MACE-MPA-0 (machine-learned potential) run on CaCu2Si2 (I4/mmm), at 16 GPa finished: mean atomic volume = 15 Å³/atom; vs experimental value: CaCu2Si2 (I4/mmm) at ambient pressure: volume 16.32 Å³/atom (diffraction)
DFT-PBEsol run on intermetallic MnPd5 (Amm2, #38), uniaxially strained by +0.75% along [100] finished: a-axis length = 4.504 Å, unit-cell parameter b = 8.160 Å, lattice constant c = 4.728 Å, crystallographic density Dx = 11.22 g/cc, ⟨dNN⟩ = 2.713 Å, shortest Pd–neighbor distance in the first coordination shell = 2.706 Å
DFT-PBEsol run on intermetallic Ni2AuCuSn4 (P-3m1, #164) finished: mean atomic volume = 18 Å³/atom
PET-OMat-S (machine-learned potential) run on HfTaNbWC4 (Cm), -0.5% uniaxial strain along [001] finished: mean atomic volume = 11 Å³/atom
DFT-HSE06 run on potassium tantalum niobium oxide (K2TaNbO6) (Cm, #8), uniaxially strained by -1% along [001] finished: calculated bandgap = 3.5 eV; vs experimental value: unstrained KTa0.5Nb0.5O3 (alloy): band gap 3.6 eV
optB88-vdW run on intermetallic YRuAu (Imma, #74), with the lattice vectors of YRuIr finished: N(E) within ~0.2 eV of EF = 0.798 states/eV per atom
HSE06+D3 run on CO2 (Pbcn, #60), 1.5 GPa finished: a-axis length = 4.640 Å, unit-cell parameter b = 6.126 Å, lattice constant c = 5.699 Å, crystallographic density Dx = 1.805 g/cc, ⟨dNN⟩ = 1.161 Å, shortest C–neighbor distance in the first coordination shell = 1.161 Å; vs experimental value: CO2 (solid, Pa-3) at ambient pressure: density 1.56 g/cm³ (solid)
DFT-PBEsol run on CrS (P63/mmc) (remark: not the ground state) finished: N(E) within ~0.2 eV of EF = 0.740 states/eV per atom, electron spin polarization in an energy window around EF = -0.04 %, Voigt–Reuss–Hill shear modulus = 76.48 GPa, VRH Young's modulus = 179.9 GPa, stiffness matrix element C11 = 152.7 GPa, stiffness matrix element C12 = 34.16 GPa
LDA (VWN) run on tantalum nickel germanide (TaNiGe) (Pnma, #62) finished: N(E) within ~0.4 eV of EF = 0.563 states/eV per atom
DFT-r2SCAN run on B4NP2As (Pm, #6) finished: hole effective mass (harmonic mean over directions) = 0.307 m_e
DFT-HSE06 run on intermetallic Ca8Cu (Fm-3m, #225) finished: calculated bandgap = 0.0 eV
DFT-r2SCAN run on molybdenum aluminum silicide (Mo6AlSi) (P4/mmm, #123) finished: crystallographic density Dx = 8.652 g/cc, ⟨dNN⟩ = 2.728 Å, a-axis length = 3.857 Å, lattice constant c = 8.136 Å, ⟨d⟩ from the Mo site to its 12 NNs = 2.778 Å
DFT-PBEsol run on W3SiC (Cmcm, #63) finished: lowest optical phonon frequency at Γ (imaginary shown as negative) = 30.71 cm-1
PET-OMAD-S (machine-learned potential) run on L12 TaCo3, uniaxially strained by +3% along [111] finished: ΔE vs. the undeformed cell = 14.33 meV/atom, stress along the uniaxial loading direction (positive for tension) = 12.46 GPa
vdW-DF3-opt1 run on NbPt3 (I4/mmm) finished: calculated bandgap = 0.0 eV
B3LYP run on brookite TiO2, +4.5% [010]/[001] shear strain finished: calculated smallest direct gap = 4.223 eV; vs experimental value: unstrained TiO2 (brookite, Pbca): band gap 3.2 eV (direct)